Calculated properties

Compound	Space group	Case	Theory	Remark	net spin moment [μ_B/atom]	lab value
Cu3Au2Co	P2/m	(001) in-plane biaxial strain of -0.5%	PBE	-	0.27	-
SrGeCrNbO6	F-43m	-	PBEsol	-	0.30	-
MoFe2B4	Immm	-	r²SCAN	-	0.31	-
Co3Pd	R-3m	(0001) in-plane biaxial strain of -2.25%	rSCAN	-	1.47	-
CrAgS2	C2/m	(001) in-plane biaxial strain of -1.2%	AM05	-	0.00	-
tetragonal Mn2Sb	P4/nmm	+3% uniaxial strain along [001]	r²SCAN	-	0.00	unstrained Mn2Sb (P4/nmm): saturation moment per atom = 0.553 μB (polycrystal, SQUID magnetometry)
Ni2Co5Fe7	Cmmm	shear strain of +2.25% between the [100] and [001] directions	PBE	-	2.11	-
MnCaSSe	Cm	under uniaxial strain of +1.6% in the [100] direction, other dimensions fixed	PBEsol	-	0.00	-
IrLaBa2O6	R-3	-	rSCAN	-	0.20	-
Ba4Fe2In2O9	Fmmm	-	PBE+U	-	0.00	-
LiTlCr4O9	C2/m	-	r²SCAN	-	0.53	-
L10 MnPd	-	-	PBE	not the ground state	2.23	-